DFT results

We ran HSE06 on a (11-20) slab of SrHOI (#186) (film thickness 8.4 Å) and found that its surface energy is 0.26 J/m².
When ordered Cd0.2Zn0.8S0.4Te0.6 (#8) is calculated with PBEsol, the volume is 25.2 Å³ per atom.
We ran r²SCAN on a (10-11) slab of In2Sn7 (#162) (film thickness 8.5 Å) and found that its density of states within about 0.2 eV of the Fermi level is 0.429 states/eV per atom.
We ran PBEsol+D3(BJ) on the (10-10) surface of GaAl2As3 (P63mc) (3.5 Å film) and found that its ionization potential is 5.50 eV.
When neutral hydrogen in an interstitial position in GaAl6As6Sb (#160) (vs. pure elements, 42 atoms/cell) is calculated with PET-OMat-S (machine-learned potential), the defect formation energy is 1.24 eV.
When a neutral zinc antisite on the magnesium site in ordered CaMg1.5Zn0.5 (#166) (cell size N_atoms = 24) is calculated with PBEsol, the density of states within about 0.4 eV of the Fermi level is 0.650 states/eV per atom.
When a (010) slab of Ti4TaRu (#12) (film thickness 8.9 Å) is calculated with optB88-vdW, the work function is 4.02 eV.
When Pt9Pd2Au (#123) is calculated with r²SCAN, the density of states within about 0.4 eV of the Fermi level is 1.404 states/eV per atom.
We ran PBEsol on Ba3NiO4 (R-3c) and found that its energy of formation is -2.23 eV per atom.
We ran MACE-MPA-0 (machine-learned potential) on a neutral palladium-site vacancy (site 4 of 4) in Pd9Ni2Te (#123) (vs. pure elements, 24 atoms/cell) and found that its defect formation energy is 0.73 eV.
We ran HSE06 on Au substituting for Nb (site 2 of 2) in monoclinic NbTe2 (C2/m) (1 in 9) (remark: doubtful: it includes the strain energy of another functional's geometry) and found that its substitution energy is 2.33 eV.
When SnSSe (alloy, P-3m1) is measured, the band gap is 1.59 eV (nanostructure, diffuse reflectance). We ran HSEsol on SnSSe (#12) and found that its calculated band gap is 1.51 eV.
When a (11-20) slab of SrAgCu (#187) (film thickness 13.4 Å) is calculated with PBEsol, the work function is 3.26 eV.
We ran r²SCAN+SOC on a (11-20) slab of Pd2AsTe (#187) (film thickness 9.9 Å) and found that its surface energy is 0.57 J/m².
We ran SevenNet-0 (machine-learned potential) on CaLa2RhS6 (#148) and found that its energy of formation is -1.46 eV per atom.
When Ta4ReWMn2 (#25) is calculated with BEEF-vdW, the calculated band gap is 0.00 eV.
When a (110) slab of PtGaGe (#216) (film thickness 6.3 Å) is calculated with optB86b-vdW (remark: doubtful: it includes the strain energy of another functional's geometry), the surface energy is 1.10 J/m².
We ran HSE06 on the (11-20) surface of Y3AsS2 (P-3m1) (3.9 Å film) (remark: doubtful) and found that its density of states within about 0.2 eV of the Fermi level is 0.540 states/eV per atom.
We ran r²SCAN on a nitrogen atom occupying an oxygen lattice site (site 1 of 2) in MgMn2SnO6 (#146) (1 in every 24 substituted) and found that its net spin moment of the cell is 31 μB and its largest spin moment on one atom is 4.051 μB.
We ran r²SCAN+rVV10 on a (110) slab of WPt5Zn4 (#123) (film thickness 5.9 Å) and found that its density of states within about 0.2 eV of the Fermi level is 0.403 states/eV per atom.
We ran PET-OMat-S (machine-learned potential) on a carbon atom occupying a silicon lattice site in Zr2MoSi2 (#127) (1 in every 12 substituted) and found that its substitution energy is 2.02 eV.
We ran PBEsol on a (110) slab of RhCo2Al3 (#123) (film thickness 4.1 Å) and found that its net moment is 0.23 μB per atom.
When a lanthanum atom occupying a strontium lattice site in ordered Sr0.5Ca0.5Bi3 (#123) (1 in every 4 substituted) is calculated with HSE06 (remark: doubtful), the substitution energy is -0.65 eV.
When a (10-10) slab of TiCoSn (#194) (film thickness 11.4 Å) is calculated with r²SCAN+rVV10, the work function is 4.93 eV.